Computed values

PBEsol gives scheelite-type BaWO4 (space group I41/a) a mean atomic volume of 17 Å3/atom.
r2SCAN predicts that NiCu3 (space group Pmmm) (remark: doubtful) has a density of states within about 0.2 eV of the Fermi energy of 0.497 states/eV per atom.
PBE gives Al2Cu (space group I4/mmm) (+1% uniaxial strain along [100]) a mean atomic volume of 15 Å3/atom. Experimentally, unstrained Al2Cu (I4/mcm) has a volume of 14.96 Å³/atom (diffraction).
LDA gives InLi2Mg (space group Fm-3m) (at 2 GPa) a density of states within about 0.2 eV of the Fermi energy of 0.276 states/eV per atom, a G_Hill of 32.46 GPa, a polycrystalline Young's modulus (Hill) of 79.18 GPa, an elastic modulus C11 of 66.11 GPa, an elastic modulus C12 of 37.56 GPa and an elastic modulus C44 of 55.71 GPa.
HSE06@PBE gives LiBaLaTeO6 (space group F-43m) a calculated energy band gap of 5.7 eV.
PBEsol predicts that HfIrSi4Ti2 (space group Pm) has a smallest first-neighbour distance of titanium of 2.507 Å and a maximum first-shell Ti–neighbour separation r_max of 2.772 Å.
PBE predicts that N8SiTi5 (space group I-4) (-1% uniaxial strain along [100]) has a cell parameter along the c axis of 6.995 Å, a density ρ of 3.655 g/cc, a smallest first-neighbour distance of silicon of 1.776 Å, a maximum first-shell Si–neighbour separation r_max of 1.777 Å and a mean strain normal to the load axis of 0.426 %.
PBE gives PbMg2N2 (space group P-3m1) (on the lattice of CaMg2N2) a mean nearest-neighbour distance of 2.220 Å and a mean bond length between the Pb site and its 6 nearest neighbours of 2.724 Å.